PBEsol gives Cd3ZnS4 (space group P-43m) (-1% biaxial strain in the (001) plane) (remark: doubtful) a mean electronic relative permittivity of 6.360. HSE06@PBE gives rhombohedral CdZnSeTe (space group R3m, no. 160) (uniaxial strain ∥ [1-100]: +1%) a calculated band gap of 1.49 eV. SevenNet-0 (machine-learned potential) gives alpha′-CoFe (remark: without LO-TO splitting) a highest zone-center phonon of 187 cm-1. r2SCANh gives rhombohedral GeBiSbTe4 (space group R-3m, no. 166) a calculated band gap of 0.89 eV. Experiment gives GeBiSbTe4 (R-3m) a band gap of 0.2 eV (trigonal). PBE predicts that cubic FeRu (space group Pm-3m, no. 221) has a magnetic moment of 1.43 μB/atom. PET-OMAD-S (machine-learned potential) predicts that cubic MgAgInSn (space group F-43m, no. 216) has a formation energy of 0.00 eV/atom. PBE gives rhombohedral Al8P7N (space group R3m, no. 160) a calculated band gap of 0.78 eV. CHGNet 0.3.0 (machine-learned potential) predicts that artroeite (H2PbAlO2F3) ((001) plane strained biaxially by -1.2%) has a volume of 11.3 Å³/atom. When unstrained H2PbAlO2F3 (P-1) is measured, the volume is 11.03 Å³/atom (diffraction). PBE gives hexagonal HfZrRe2Si2 (space group P-62m, no. 189) a density of states within about 0.4 eV of the Fermi level of 0.262 states/eV per atom and an energy relative to the Amm2 order of -0.546 meV/atom. r2SCAN gives zinc-blende iron mononitride (external pressure of 3 GPa) (remark: doubtful) a density of states within about 0.2 eV of the Fermi level of 0.545 states/eV per atom and a mean Fermi velocity of 4.102 10⁵ m/s. PBE gives orthorhombic TiFeO4 (space group C222, no. 21) (uniaxial strain ∥ [110]: +1.5%) a calculated band gap of 0.00 eV. PBEsol predicts that orthorhombic nickel monosilicide (space group Pnma, no. 62) has a density of states within about 0.2 eV of the Fermi level of 0.263 states/eV per atom. LDA predicts that hexagonal ordered Si0.5Ge0.5 (space group P63/mmc, no. 194) has a formation energy of 0.29 eV/atom. LDA (VWN) predicts that MgCuPCl (space group Pmm2) has a density of states within about 0.2 eV of the Fermi level of 0.263 states/eV per atom and a mean Fermi velocity of 4.693 10⁵ m/s. LDA predicts that trigonal ordered SnS0.25Se1.75 (space group P3m1, no. 156) has a calculated band gap of 0.00 eV. PBEsol predicts that AuSn2Sb2 (space group C222) has a density of states within about 0.2 eV of the Fermi level of 0.501 states/eV per atom. PET-OMat-S (machine-learned potential) predicts that hexagonal HfAg3 (space group P63/mmc, no. 194) has an elastic constant C44 of 29.89 GPa, a Poisson's ratio (Hill average) of 0.371, a longitudinal speed of sound in a polycrystal of 3.609 km/s, a transverse speed of sound in a polycrystal of 1.635 km/s and an elastic Debye temperature of 206.1 K. PET-OMat-S (machine-learned potential) gives CoMgAl4O8 (space group F-43m) (remark: without LO-TO splitting) a highest zone-center phonon of 738 cm-1. PBEsol predicts that orthorhombic TiTeO4 (space group Cmmm, no. 65) has an electron effective mass of 0.39 m_e. PBE gives cubic Ti6Ni7Ga16 (space group Fm-3m, no. 225) (external pressure of 1.5 GPa) a density of states within about 0.4 eV of the Fermi level of 0.429 states/eV per atom. WC predicts that rhombohedral strontium subnitride (Sr2N) (space group R-3m, no. 166) (uniaxial strain ∥ [0001]: +2.4%) has a calculated band gap of 0.00 eV. PBEsol+D3(BJ) predicts that trigonal Al4TeSe2S (space group P3m1, no. 156) (same cell size and shape as Ga4TeSe2S) has a hole mass (harmonic mean over directions) of 0.318 m_e. PBEsol predicts that monoclinic Li4Cd2SiGeO8 (space group Pm, no. 6) has a volume of 11.3 Å³/atom. MACE-MPA-0+D3(BJ) (machine-learned potential) predicts that tetragonal LaAgTi2O6 (space group P4/mmm, no. 123) has a bulk modulus of 201 GPa. PBE predicts that Li2BiNbO6 (space group R-3) (on the lattice of Li2TaNbO6) has a mean distance to the nearest neighbour of 1.922 Å and a mean distance from the Bi site to its 6 nearest neighbours of 2.094 Å. revTPSS predicts that orthorhombic Ta3CN2 (space group Imm2, no. 44) (Imm2 chemical order, 50% hetero-pairs) has a density of states within about 0.4 eV of the Fermi level of 0.395 states/eV per atom. PBE gives orthorhombic Sn2ZrSiO6 (space group Amm2, no. 38) a formation energy of -2.23 eV/atom. PBE+D3 gives Janus SnSSe (uniaxial strain ∥ [11-20]: +1.2%) an energy relative to the unstrained cell of 1.021 meV/atom and a uniaxial stress, positive in tension of 1.103 GPa. SCAN predicts that Y3InN4 (space group R-3m) (remark: doubtful: it includes the strain energy of another functional's geometry) has a formation energy of -1.51 eV/atom. MACE-MPA-0 (machine-learned potential) gives RuFe2Co (space group P4/mmm) a volume of 12.3 Å³/atom. GFN1-xTB (tight binding) predicts that In8P3As5 (space group Amm2) has a volume of 27.5 Å³/atom. PBE gives rhombohedral Li2NbOsO6 (space group R3, no. 146) a volume of 10.6 Å³/atom.